Computed values

PBE predicts that Lu2Co17B3 (R-3m) has a lattice constant a of 8.528 Å and a lattice constant c of 12.25 Å.
PW91 predicts that AlBN₂ (No. 156) ((0001) biaxial strain, ε = -2.4%) has a mean electronic relative permittivity of 4.894.
PBEsol predicts that Ge2Si5 (Cm) (at 3 GPa) has a lattice constant a of 16.77 Å, a lattice constant b of 3.859 Å, a lattice constant c of 9.425 Å, a density of 3.354 g/cm³, a mean distance to the nearest neighbour of 2.341 Å and a shortest distance from Si to its first shell of neighbours of 2.323 Å.
PBE gives BaSnO₂S (No. 123) (under 8 GPa pressure) (remark: doubtful) a density of states within about 0.2 eV of the Fermi level of 0.054 states/eV per atom.
PBEsol0 predicts that CdTaVO₆ (No. 2) has a calculated smallest direct gap of 4.476 eV.
PET-OMAD-S (machine-learned potential) gives TlAsI4 (Cmmm) a volume of 41.1 Å³/atom.
r²SCAN predicts that KNaCrO3 (C2/c) has a magnetic moment of 0.33 μB/atom.
LAK gives In₂NP (No. 156) (uniaxial [1-100] strain of +1.6%) a density of states within about 0.2 eV of the Fermi level of 0.070 states/eV per atom.
r²SCAN predicts that HfNb2TiO8 (Pm) (-1.2% uniaxial strain along [100]) has a volume of 11.6 Å³/atom.
r²SCAN predicts that Ba₂SnTiO₆ (No. 99) (+3% shear, axes [001] and [100]) has an electron effective mass of 0.52 m_e.
GFN1-xTB (tight binding) gives B₃N₂P (No. 44) (uniaxial [100] strain of +0.8%) (remark: doubtful) a hole mass (harmonic mean over directions) of 0.473 m_e.
Experiment gives Ta2Si (I4/mcm) a formation enthalpy of -127 kJ/mol (298 K). PBEsol predicts that Ta₂Si (No. 140) has a formation energy of -0.60 eV/atom.
HSE06@PBE predicts that MgZr₂O₅ (No. 63) has a calculated smallest direct gap of 6.543 eV.
r²SCAN gives LaAlSc₂O₆ (No. 164) a hole mass (harmonic mean over directions) of 1.273 m_e.
PET-OMat-S (machine-learned potential) gives ZnFe₂HfO₆ (No. 146) a volume of 11.2 Å³/atom.
SevenNet-l3i5 (machine-learned potential) gives CdIn₂Se₂Te₂ (No. 5) (uniaxial [100] strain of -3%) an energy relative to the unstrained cell of 4.436 meV/atom and a uniaxial stress, positive in tension of -1.429 GPa.
PBE predicts that GeSb2Se4 (I-4m2) (at 8 GPa) has a volume of 23.7 Å³/atom.
PBEsol gives HfTeF₂ (No. 123) ((001) biaxial strain, ε = +1%) a strain normal to the (001) plane of -0.088 %.
PET-OMAD-S (machine-learned potential) gives Mg₄SSeTe₂ (No. 44) a formation energy of -1.04 eV/atom.
LDA gives Li₂Ag₃In₃ (No. 8) (remark: doubtful: the k-mesh, or the interpolation on it, may be too coarse) a density of states within about 0.2 eV of the Fermi level of 0.297 states/eV per atom.
PBE gives La₃Ru₈B₆ (No. 69) (+1.8% shear, axes [100] and [001]) a density of states within about 0.4 eV of the Fermi level of 0.700 states/eV per atom, an energy relative to the unstrained cell of 0.918 meV/atom and a shear stress of 1.293 GPa.
rVV10 gives Sr₂RuSnO₆ (No. 123) (remark: doubtful: it includes the strain energy of another functional's geometry) a formation energy of -2.15 eV/atom.
PBEsol gives cubic perovskite PbSnO₃ a formation energy of -1.46 eV/atom.
PET-OMat-S (machine-learned potential) gives RuNiCo2 (P4/mmm) (remark: without LO-TO splitting) a highest zone-center phonon of 231 cm-1.
When CeIr5 (P6/mmm) is measured, the volume is 17.43 Å³/atom (diffraction). MACE-MPA-0 (machine-learned potential) gives CeIr5 (P6/mmm) a volume of 17.7 Å³/atom.
PET-OMAD-S (machine-learned potential) predicts that Pb₃S₂Se (No. 63) has an elastic Debye temperature of 193.5 K.
r2SCAN+rVV10 predicts that ScPdZn (No. 63) has a density of states within about 0.2 eV of the Fermi level of 0.558 states/eV per atom.
revPBE predicts that CdHfSi₂O₇ (No. 5) has a formation energy of -2.51 eV/atom.
r²SCAN predicts that TaSiGe2 (P-4m2) has a volume of 23.3 Å³/atom.
In experiments on SnO2 (P42/mnm), the volume is 11.92 Å³/atom (diffraction). PBE gives SnO₂ (No. 137) a volume of 11.9 Å³/atom.
RPBE predicts that Na6CS (P-6m2) has a density of states within about 0.2 eV of the Fermi level of 0.207 states/eV per atom.
PBE+D3(BJ) predicts that In8Se7S (P3m1) (+1.5% shear strain between [11-20] and [0001]) has a hole mass (harmonic mean over directions) of 0.110 m_e, an energy relative to the unstrained cell of 0.211 meV/atom and a shear stress of 0.156 GPa.